Calculated properties

Q: What does DFT (PBEsol) give for the (11-20) surface of Cd4ZnSTe4 (R3m) (8.9 Å film)?
A: The ionisation energy is 5.4 eV.

Task: estimate the r2SCAN+SOC result for a (001)-oriented RbSrCl3 surface (Pnma) (7.6 Å film).
Answer: ionisation energy 6.9 eV

Task: estimate the HSE06 hybrid DFT result for the (110) surface of Cd2OSe (I-42d) (5.9 Å film).
Answer: ionisation energy 6.2 eV

Task: estimate the DFT (PBEsol) result for the (010) surface of In2MnNiO6 (P21/c) (5.3 Å film).
Answer: ionisation energy 5.3 eV

Q: What does vdW-DF-C09 give for a (110)-oriented titanium(IV) oxide-II surface (Pbcn) (10.5 Å film)?
A: The ionisation energy is 7.2 eV.
Experiment gives TiO2 (P42/mnm) an ionisation energy of 8 eV ((110) face).

Task: estimate the HSE12s result for a (010)-oriented In2Al2AsSb3 surface (P1) (11.0 Å film).
Answer: ionisation energy 5.1 eV

Task: estimate the SOGGA result for a (100)-oriented RaZnPF surface (P4/nmm) (8.3 Å film).
Answer: ionisation energy 3.6 eV

Task: estimate the HSE06 hybrid DFT result for a (100)-oriented BaAl2Te4 surface (P4/nbm) (4.2 Å film).
Answer: ionisation energy 5.8 eV

Q: What does r2SCAN+D3(BJ) give for a sheet of TaSe2H (R3m) (2 layers)?
A: The ionisation energy is 5.9 eV.

Q: What does HSE06+D3 give for a two-dimensional crystal of Nb2Mo2O11 (R-3m) (1 layer)?
A: The ionisation energy is 9.8 eV.

Task: estimate the DFT-LDA result for a (001) film of LiCaAs (about 8 Å thick, with Ba for the outermost Ca).
Answer: ionisation energy 2.1 eV

Task: estimate the DFT (PBEsol) result for a (10-10)-oriented GaAl2N3 surface (P31m) (14.1 Å film).
Answer: ionisation energy 5.9 eV

Q: What does GAM give for a (100)-oriented CdHg4STe4 surface (Imm2) (6.8 Å film)?
A: The ionisation energy is 5.0 eV.

Task: estimate the HSE06 hybrid DFT result for a (100)-oriented ScInZnSe3 surface (P21/m) (14.6 Å film).
Answer: ionisation energy 5.3 eV

Q: What does DFT-LDA give for a two-dimensional crystal of cadmium diiodide (CdI2) (P-3m1) (3 layers)?
A: The ionisation energy is 6.5 eV.

Task: estimate the DFT-LDA result for a (110)-oriented InGa2Al2N5 surface (I4mm) (6.4 Å film).
Answer: ionisation energy 4.7 eV

Task: estimate the DFT-LDA result for a two-dimensional crystal of indium sesquitelluride (In2Te3) (C2/m) (1 layer).
Answer: ionisation energy 5.0 eV

Task: estimate the vdW-DF-C09 result for a (101)-oriented Sr2La4Sn3O2 surface (I4/mmm) (4.8 Å film).
Answer: ionisation energy 1.7 eV

Q: What does HSE06 hybrid DFT give for a (001)-oriented Gd2S3-type yttrium sesquioxide surface (19.2 Å film)?
A: The ionisation energy is 4.9 eV.

Q: What does LDA+U give for a two-dimensional crystal of InSnCrF6 (P3) (1 layer) (remark: doubtful)?
A: The ionisation energy is 8.5 eV.

Q: What does SCAN+rVV10 give for a sheet of CaTlTeI (R3m) (1 layer) (remark: doubtful)?
A: The ionisation energy is 6.2 eV.

Q: What does AM05 give for a (101)-oriented surface of scheelite-type sodium rhenate(VII) (9.8 Å film)?
A: The ionisation energy is 7.0 eV.

Q: What does HSE06 hybrid DFT give for the (100) surface of AcHO2 (P21) (8.5 Å film)?
A: The ionisation energy is 5.3 eV.

Task: estimate the HISS result for a (100)-oriented In2PAs surface (Pmn21) (8.5 Å film).
Answer: ionisation energy 5.7 eV